{"compound": "W5Mo4", "space_group": "I4/mmm", "system": "+1.5% uniaxial strain along [110]", "method": "PET-OMAD-S (machine-learned potential)", "E(ε) − E(0) [meV atom⁻¹]": 2.973, "applied uniaxial stress (σ > 0 for tension) [GPa]": 4.113}
{"compound": "Nb₃Cr₃Ge₂", "space_group": "No. 155", "system": "fixed V₃Cr₃Ge₂ cell", "method": "r²SCAN", "average nearest-neighbor distance ⟨dNN⟩ [angstrom]": 2.370, "average Nb-site bond length (14 nearest neighbors) [angstrom]": 2.697}
{"compound": "Sr₂In₂Se₅", "space_group": "No. 46", "method": "PBEsol", "ΔHf [eV atom⁻¹]": -1.14}
{"compound": "LiLu2NbO6", "space_group": "P21/c", "system": "+1.6% biaxial strain in the (010) plane, other dimensions held", "method": "r²SCAN", "CBM effective mass [m₀]": 1.44}
{"compound": "ZnSiSbAs", "space_group": "No. 24", "method": "MACE-MPA-0 (machine-learned potential)", "volume per atom [A^3/atom]": 25.2}
{"compound": "MgCd₂Cl₆", "space_group": "No. 12", "system": "fixed MgZn₂Cl₆ cell", "method": "r²SCAN", "calculated bandgap energy [eV]": 4.62}
{"compound": "Ti₃Ir", "space_group": "No. 71", "measured": "Ti3Ir (Pm-3n): volume 15.64 Å³/atom (diffraction)", "method": "r2SCAN+D3(BJ)-ATM", "volume per atom [A^3/atom]": 15.4}
{"compound": "CsNaCd₂P₂", "space_group": "No. 99", "method": "MACE-MPA-0 (machine-learned potential)", "remark": "without LO-TO splitting", "ω_max(Γ) [cm-1]": 230}
{"compound": "RbAu₂PSe₄", "space_group": "No. 23", "system": "+2.25% equibiaxial strain in (001), other strain components zero", "method": "HSE06", "calculated bandgap energy [eV]": 2.22}
{"compound": "Bi2WO6", "space_group": "Aea2", "method": "PBEsol", "calculated bandgap energy [eV]": 1.96}
{"compound": "Ta₅Mn₄Co", "space_group": "No. 123", "method": "PBEsol", "remark": "doubtful", "net magnetic moment μ [μ_B/atom]": 0.15}
{"compound": "Sr₅BiPO₂", "space_group": "No. 8", "method": "PBEsol", "median energy of optical transitions [eV]": 3.392, "hole eff. mass (directional harmonic avg.) [m₀]": 0.930}